Simulation summary

Compound; Space group; Case; expt.; Method; Remark; Result
beta-Ga2O3; C2/m; temperature: 300; thermal conductivity = 0.2 W/(cm K) (β); r²SCAN; -; "lattice thermal conductivity in its best direction at 300 K by the Boltzmann equation in r2SCAN 21.87 W/(m K); mean lattice thermal conductivity with one isotope of each element at 300 K by the Boltzmann equation in r2SCAN 17.80 W/(m K); share of the heat-carrying phonons' scattering that is by four-phonon collisions at 300 K by the Boltzmann equation in r2SCAN 4.7 %; free path beyond which half of the heat is carried at 300 K by the Boltzmann equation in r2SCAN 73.0 nm; lattice thermal conductivity along a at 300 K by the Boltzmann equation in r2SCAN 13.75 W/(m K); lattice thermal conductivity along b at 300 K by the Boltzmann equation in r2SCAN 21.87 W/(m K)"
ZnGeTeO6; P4_2nm, tetragonal; temperature: 300, grain: 20; -; Boltzmann equation in PET-MAD, on a structure that the potential relaxed and DFT didn't; -; "share of the lattice thermal conductivity that is tunnelling between modes at 300 K by the Boltzmann equation in a learned potential 2.78 %; share of the heat-carrying phonons' scattering that is by four-phonon collisions at 300 K by the Boltzmann equation in a learned potential 4.5 %; free path beyond which half of the heat is carried at 300 K by the Boltzmann equation in a learned potential 59.5 nm; lattice thermal conductivity along a at 300 K by the Boltzmann equation in a learned potential 14.58 W/(m K); lattice thermal conductivity along b at 300 K by the Boltzmann equation in a learned potential 14.58 W/(m K); lattice thermal conductivity along c at 300 K by the Boltzmann equation in a learned potential 16.45 W/(m K)"
SrHgTi2O6; P4_2mc, tetragonal; -; -; r²SCANh; -; "theoretical least direct gap 3.48 eV; theoretical band gap with spin-orbit coupling 3.31 eV; density 6.87 g/cm³; energy above competing phases 36 meV/atom"
Sc2NbB5; Pmma; -; -; r²SCAN; -; magnetic moment 0.00 μB/atom
K3IrB; P4/nmm, tetragonal; -; -; r²SCAN, from the optical spectrum; -; plasma energy of the free electrons 3.56 eV
ottemannite Sn2S3; -; -; -; r²SCAN+rVV10; -; theoretical least direct gap 0.92 eV
NdAc3Be4O10; P1; (101) surface; -; r²SCAN; -; surface energy 1.22 J/m2
CsIn(TeO3)BrCl; P2_1/c, monoclinic; -; -; r²SCAN; -; "density 4.54 g/cm³; energy above competing phases 30 meV/atom; cohesive energy 3.61 eV/atom"
AgAuAs2Te2; C2; -; -; HSE; -; theoretical band gap 0.86 eV
epsilon-Ti2N; P4_2/mnm, tetragonal; -; -; GGA-PBEsol; -; "shear modulus 127 GPa; Young's modulus 320 GPa"
MgCdInAsSe2; R3m; -; -; ensemble Monte Carlo (on r²SCAN's valleys corrected by HSE06); with imaginary phonons left out; "fall of the electrons' velocity between the field of its maximum and twice that field 32 %; maximum drift velocity of electrons 1.75 10⁷ cm/s; field at which electrons reach 90% of their maximum velocity 21 kV/cm; electron mobility along the field by Monte Carlo 750 cm²/(V s); field at the electrons' peak velocity 28 kV/cm; mean velocity of electrons over their first 50 nm at 100 kV/cm 3.80 10⁷ cm/s"
Cs3In10Sb7; Cc, monoclinic; -; -; r²SCAN+rVV10; -; volume 35.1 Å³/atom
Sr4IrO6; R-3c, rhombohedral; -; -; r²SCAN; -; "density 6.51 g/cm³; energy above competing phases -22 meV/atom; cohesive energy 5.35 eV/atom"
K2(NO3)(N3); Pmn2_1, orthorhombic; -; -; r²SCAN+rVV10; -; volume 14.5 Å³/atom
Mo4Te5Se3; R3m; -; -; HSE; -; theoretical band gap 1.23 eV
Ra3SnO; Pm-3m; temperature: 300, bands: hse06; -; derived from Boltzmann transport at a constant relaxation time (r²SCAN's bands fitted to HSE06's, with spin-orbit coupling), and from Boltzmann transport with scattering in proportion to the density of states (r²SCAN's bands fitted to HSE06's, with spin-orbit coupling); -; Seebeck coefficient without doping at 300 K on which both models agree 10 μV/K
Mg3MnO4; Pm-3m, cubic; double counting: following, kelvin: 600; -; PBEsol+DMFT at 600 K; -; magnetic ions' share of the states at the poorer edge of the gap by DMFT, taken as 0 if there is no gap or a wide band sets it 0.00 %
Tm2CdO2Cl4; P-3m1, trigonal; -; -; r²SCAN+D4; -; "lattice thermal conductivity along a at 300 K by the Boltzmann equation in r2SCAN 10.55 W/(m K); lattice thermal conductivity along b at 300 K by the Boltzmann equation in r2SCAN 10.55 W/(m K); lattice thermal conductivity along c at 300 K by the Boltzmann equation in r2SCAN 0.46 W/(m K); share of the heat-carrying phonons' scattering that is by four-phonon collisions at 300 K by the Boltzmann equation in r2SCAN 7.0 %; free path beyond which half of the heat is carried at 300 K by the Boltzmann equation in r2SCAN 31.8 nm; mean lattice thermal conductivity with one isotope of each element at 300 K by the Boltzmann equation in r2SCAN 7.24 W/(m K)"
Mn5Fe4As2Se5; C2/m, monoclinic; -; -; r²SCAN; the magnetic order is undecided; "largest atomic moment 4.37 μB; magnetisation 0.00 T; size of the spin polarisation at Fermi level 0.00 %; lead of parallel spins over the best other order -41 meV per magnetic atom"
Sb2SeS2; Pnma, orthorhombic; -; Sb2SeS2 (alloy, Pnma): band gap = 1.42 eV (film, optical transmission); r²SCAN+rVV10; -; theoretical least direct gap 1.52 eV
TiW7; P4/mmm, tetragonal; -; -; r²SCAN; -; "shear modulus 134 GPa; Young's modulus 348 GPa"
KPt2In; I-42d; -; -; HSE; -; theoretical band gap 0.00 eV
Mg10N(150); C2/m, monoclinic; -; -; r²SCAN; -; work function 3.60 eV
Ca2Rh3In(10-10); P6_3/mmc, hexagonal; -; -; r²SCAN; -; work function 3.13 eV
ScMgZn2(211); Fm-3m, cubic; -; -; r²SCAN; -; work function 3.70 eV
AsSe; P2_1/c, monoclinic; carriers: electrons; -; HSE06 with spin-orbit coupling where it matters, at 300 K; -; density-of-states mass of the electrons in HSE06 0.67 mₑ
Rb2RuAs2; Fd-3m, cubic; -; -; r²SCAN; -; volume 31.1 Å³/atom
In3Al2BiSb4; R3m, rhombohedral; -; -; r²SCAN+rVV10; -; volume 32.9 Å³/atom
Cs4Ta2S11; Pca2_1, orthorhombic; -; -; r²SCAN+rVV10; -; volume 29.7 Å³/atom
Cu2In3Ga; P-4m2, tetragonal; -; -; GGA-PBEsol; -; bulk modulus 74 GPa
NaNbTe2; P63/mmc; -; -; r²SCAN+rVV10; -; formation energy -0.75 eV/atom
Cr3Re2C4; R3m, rhombohedral; -; -; GGA-PBEsol; -; bulk modulus 381 GPa